{"compound": "Rb4Ge(P2Se6)2", "space_group": "Pca21", "method": "LDA", "mean atomic volume [Å^3/atom]": 27.4, "measured": "volume 30.18 Å³/atom (293 K, diffraction)"}
{"compound": "rock-salt silver monochloride", "method": "PBE0", "mean atomic volume [Å^3/atom]": 22.0, "measured": "volume 21.33 Å³/atom (diffraction)"}